Calculated properties

CdMnSe2 in Cm, no. 8, +2.25% axial strain in the [001] direction by PBE0 => largest spin moment on one atom 4.335 μB
Ti3Fe5 in Im-3m, no. 229, (001)-plane biaxial strain: -2% by GGA-PBEsol => volume 11.8 Å³ per atom
η-AuSn4 in Ccce, no. 68 by GGA-PBEsol => density of states within about 0.2 eV of the Fermi level 0.436 states/eV per atom
Nb4InC3 in P63/mmc, +0.8% uniaxial strain along [0001] by SevenNet-l3i5 (machine-learned potential) => volume 13.6 Å³ per atom
Er2GdAl2 in Pnnm, no. 58 by PBE+U => volume 25.7 Å³ per atom
In3GaTe2S2 in P3m1, +1.5% biaxial strain in the (0001) plane, other dimensions held by PET-MAD-S 1.6+D3(BJ) (machine-learned potential) => energy relative to the unstrained cell 3.648 meV/atom, mean in-plane stress, positive in tension 1.285 GPa
WMoO6 in Pmm2, no. 25 by GGA-PBE (remark: doubtful: it includes the strain energy of another functional's geometry) => energy of formation -2.02 eV per atom
NiCu3 in P-6m2 by EAM (force field) => volume 11.8 Å³ per atom
GeSe2 in I-42d, no. 122 by GGA-PBEsol (remark: without LO-TO splitting) => top optical phonon 283 cm⁻¹
Ti3C2 MXene in P63/mmc, no. 194 by GGA-PBE (remark: doubtful) => density of states within about 0.2 eV of the Fermi level 0.291 states/eV per atom
TiMn2 in P63/mmc, -2.25% biaxial strain in the (0001) plane by GGA-PBEsol => volume 12.0 Å³ per atom [experiment: unstrained TiMn2 (P63/mmc): volume 13.27 Å³/atom (diffraction)]
MnLi in Pm-3m, no. 221 by r²SCAN (remark: not the ground state) => net moment 2.07 μB per atom